We ran r2SCAN+rVV10 on Tl2Ta3S6 in R32 and found that its formation energy is -1.12 eV per atom. When ThWO4(TeO3) in P2_1/c is calculated with r2SCAN, the density is 8.01 g/cm³, the energy above competing phases is -7 meV/atom and the cohesive energy is 6.13 eV/atom. We ran r2SCAN on Ba2Zn2As2O in P-6m2 and found that its density is 5.83 g/cm³, its energy above competing phases is 13 meV/atom and its cohesive energy is 3.62 eV/atom. We ran Boltzmann equation in PET-MAD, on a structure that the potential relaxed and DFT didn't on LiGeON in Pnma (temperature: 300) and found that its mean lattice thermal conductivity at 300 K by the Boltzmann equation in a learned potential is 22.00 W/(m K), its lattice thermal conductivity in its best direction at 300 K by the Boltzmann equation in a learned potential is 35.91 W/(m K), its lattice thermal conductivity in its worst direction at 300 K by the Boltzmann equation in a learned potential is 10.91 W/(m K), its ratio of the best direction's lattice thermal conductivity to the worst's at 300 K by the Boltzmann equation in a learned potential is 3.29, its mean lattice thermal conductivity with one isotope of each element at 300 K by the Boltzmann equation in a learned potential is 23.06 W/(m K) and its mean width of the phonons, as a share of their frequency, at 300 K by the Boltzmann equation in a learned potential is 1.5 %. We ran r2SCAN on Ra2SrHf3O9 in P63/mmc (remark: without LO-TO splitting) and found that its highest zone-center phonon frequency is 825 cm⁻¹. When Ti2InB2 in P-6m2 is calculated with r2SCAN, the density is 5.95 g/cm³, the energy above competing phases is -25 meV/atom and the states at Fermi level is 0.27 per eV per atom. When ThNI (thorium nitride iodide) in P4/nmm is calculated with r2SCAN+rVV10, the lowest optical vibration at Γ is 63 cm⁻¹, the highest vibration at Γ, with the longitudinal shift is 619 cm⁻¹ and the least principal static permittivity is 6.91. When half-Heusler ZrIrSb (start: r²SCAN) is calculated with GW (G₀W₀@r2SCAN), the calculated band gap is 1.92 eV. Experimentally, it has an optical gap of 1.9 eV (diffuse reflectance). When Li2SrMg2Si2 in R-3m is calculated with r2SCAN, the volume is 21.1 Å³ per atom. When RbKPtTe2 in Imm2 is calculated with r2SCAN+rVV10, the net magnetic moment is 0.00 μB per atom. We ran HSE06 on KBeSb in P4/nmm and found that its calculated band gap is 0.57 eV. We ran PBE0 on Li3CrF6 in Pna21 and found that its calculated least direct gap is 6.91 eV and its density is 3.08 g/cm³. We ran r2SCAN on Li2Sr2Hg in I4/mmm and found that its volume is 31.9 Å³ per atom. We ran phonons alone in r2SCAN, at 300 K on L21 Ni2ZrIn and found that its mean free path of electrons at 300 K is 2.8 nm. We ran r2SCAN on Bi(BF4)F2 in P1 and found that its static dielectric constant is 13.5. When Nb2BN in Cmcm is calculated with r2SCAN, from the Fermi surface, the mean plasma frequency is 4.67 eV. When barium monoferrite (BaFe2S4) is calculated with r2SCAN+rVV10, the calculated band gap is 1.23 eV. We ran r2SCAN on K3VO4 (potassium orthovanadate) in P2_13 and found that its density is 2.73 g/cm³, its energy above competing phases is 17 meV/atom and its cohesive energy is 4.68 eV/atom. We ran r2SCAN on MgZr3N4 in Pm-3m and found that its net magnetic moment is 0.00 μB per atom. We ran r2SCAN on HfTc2Si in Fm-3m and found that its net magnetic moment is 0.00 μB per atom. When Rb2AsP2 in Fmmm is calculated with r2SCAN, the volume is 33.4 Å³ per atom. When CaNiZnSi2 in I4mm is calculated with r2SCAN, the net magnetic moment is 0.00 μB per atom. We ran r2SCAN+rVV10 on RbAg2TaS4 in I-42m and found that its density is 5.08 g/cm³, its energy above competing phases is 39 meV/atom and its cohesive energy is 4.32 eV/atom. We ran r2SCAN on K9Ca3Rh4Si4 in P4/nmm and found that its net magnetic moment is 0.00 μB per atom.